Calculated properties

Bi3NbO7 (C2221, orthorhombic) | TM | effective mass of electrons 0.60 m0
MnCN2 (manganese carbodiimide) (P63/mmc, hexagonal) | HSE06 (remark: not the ground state) | minimum optical phonon frequency ω_min at the Γ point (imaginary modes negative) 48.43 cm-1
Ru5Si3 (Cmmm, orthorhombic), in the unit cell of Co5Si3 | r2SCAN | N(E) within ~0.2 eV of EF 0.873 states/eV per atom
Sc7Pd2Te2 (Imm2) | HSE06 | calculated band gap Eg 0.00 eV
SrPb4Se4S (Immm, orthorhombic), (100) biaxial strain, ε = -1% | PET-MAD-S 1.6 (machine-learned potential) | volume per atom 28.9 A^3/atom
HgZn3S3Te (P3m1, trigonal) | Stillinger-Weber (force field) | stiffness matrix element C44 26.09 GPa | Poisson's ratio (Voigt–Reuss–Hill average) 0.343 | polycrystalline longitudinal sound velocity 5.048 km/s | speed of sound (shear waves, polycrystal) 2.467 km/s | Debye temperature from elastic constants 288.6 K
GdRh3Pd2 (P6322) | PBE+U | lattice parameter a 4.952 Å | unit-cell edge length c 9.255 Å
HfWSe4 (P-3m1, trigonal) | r2SCAN+rVV10 | formation energy from the elements -0.86 eV atom⁻¹
InB4P3Sb2 (R3m, rhombohedral) | HSE06 (remark: doubtful: it includes the strain energy of another functional's geometry) | formation energy from the elements 0.13 eV atom⁻¹
Tl2NbBr2I4 (I4/mmm, tetragonal) | r2SCAN | formation energy from the elements -0.90 eV atom⁻¹
Ag4Al3 (I4mm), -1.2% biaxial strain in the (001) plane | PET-OMAD-S (machine-learned potential) | E(ε) − E(0) 1.502 meV atom⁻¹ | half-trace of the in-plane stress tensor (compression negative) -1.254 GPa
Ti2VSn (Cmcm) | r2SCAN | N(E) within ~0.2 eV of EF 0.959 states/eV per atom
Ga3AlTeSe3 (P3m1, trigonal), pressure: 1 GPa | PET-OMAD-S+D3(BJ) (machine-learned potential) | volume per atom 23.7 A^3/atom
PtCu3Al6 (P3m1, trigonal) | LDA (remark: doubtful: it includes the strain energy of another functional's geometry) | formation energy from the elements -0.40 eV atom⁻¹
Cu2SiSe3 (Cc, monoclinic), (010) biaxial strain, ε = +2.25% | r2SCAN | volume per atom 21.3 A^3/atom
beta-aluminum titanate (Cmcm, orthorhombic) | rigid-ion Morse (force field) (remark: doubtful: it relaxed to a cell whose proportions differ from the given one's by over 8%) | volume per atom 10.2 A^3/atom
Ta2Au (Fmmm, orthorhombic) | r2SCAN | N(E) within ~0.2 eV of EF 0.606 states/eV per atom | mean Fermi velocity ⟨vF⟩ 5.418 10⁵ m/s
BaCo2Si (Pmmn, orthorhombic) | TM | net spin moment 0.72 Bohr magnetons per atom
Na2Sn2O5 (C2/m, monoclinic) | LDA (remark: doubtful) | harmonic mean of the directional hole effective masses 3.076 m0
Li4CaBi2 (R-3m) | LDA | harmonic mean of the directional hole effective masses 0.175 m0
BaCaMnO4 (I4mm, tetragonal) | r2SCAN+rVV10 | net spin moment 0.00 Bohr magnetons per atom
HfZrTaSe6 (R3, rhombohedral) | optB88-vdW (remark: doubtful: it includes the strain energy of another functional's geometry) | formation energy from the elements -1.20 eV atom⁻¹
Bi2O3 (bismuth oxide) (P-421c, tetragonal), (001) biaxial strain, ε = +0.5% | PBEsol | volume per atom 16.9 A^3/atom; vs expt.: unstrained Bi2O3 (P-421c): volume 16.91 Å³/atom (diffraction)
CaAl2S4 (calcium thioaluminate) (I422, tetragonal), -1.6% uniaxial strain parallel to [100] | HSE06 | calculated Eg^dir 4.760 eV; vs expt.: unstrained CaAl2S4 (Fddd): band gap 4.63 eV (single crystal, 300 K, optical energy gap)